Simulation summary

We ran PET-MAD-S 1.6 (machine-learned potential) on tetragonal KCuTiN₂ (P-4m2, no. 115) and found that its elastic stiffness constant C11 is 166.1 GPa, its elastic stiffness constant C12 is 81.48 GPa, its elastic stiffness constant C13 is 27.89 GPa, its elastic stiffness constant C33 is 110.0 GPa and its elastic stiffness constant C44 is -8.11 GPa. When ilmenite CdSnO3 (R-3) (-1.5% uniaxial strain along [0001]) is calculated with DFT-LDA, the lattice parameter a is 5.470 Å, the c-axis lattice parameter is 14.57 Å, the density ρ is 7.367 g/cm3, the mean distance to the closest neighbouring atom is 2.075 Å, the shortest Sn–X distance (X in the first shell) is 2.045 Å and the longest center-to-vertex distance in the Sn coordination polyhedron is 2.108 Å. Experimentally, unstrained CdSnO3 (R-3) has a = 5.453, c = 14.96 Å. Experimentally, unstrained CdSnO3 (perovskite type, Pnma) has a density of 7.615 g/cm³ (X-ray cell volume).